Computed values

HSE06 gives Pb2SnO6 in C2/c a calculated least direct gap of 0.71 eV and a calculated band gap with spin-orbit coupling of 0.68 eV.
HSE06 predicts that Pd2Sc2O7 in Fd-3m (nonmagnetic calculation) has a calculated least direct gap of 3.24 eV and a density of 5.92 g/cm³.
HSE06 gives Nd2As4O9 in P-1 (remark: 4f levels left out) a calculated least direct gap of 4.60 eV and a calculated band gap with spin-orbit coupling of 4.52 eV.
Measurements on Bi2Te1.5S1.5 (alloy, R-3m) find a band gap of 0.2 eV (ARPES at 10-80 K). HSE06 gives Bi4Te3S3 in R3m a calculated least direct gap of 0.73 eV and a calculated band gap with spin-orbit coupling of 0.00 eV.
HSE06 gives Cs4RhO5 in P21/m a calculated least direct gap of 1.30 eV.
Experimentally, SnB2O3F2 (P31m) has a band gap of 5.1 eV (powder, UV-vis reflectance). HSE06 gives SnB2O3F2 in P31m a calculated least direct gap of 6.01 eV and a calculated band gap with spin-orbit coupling of 5.75 eV.
HSE06 predicts that PbUO4 in Pbcm has a calculated least direct gap of 3.09 eV and a calculated band gap with spin-orbit coupling of 2.71 eV.
HSE06 predicts that Bi14MoO24 in P1 has a calculated least direct gap of 3.86 eV and a calculated band gap with spin-orbit coupling of 3.47 eV.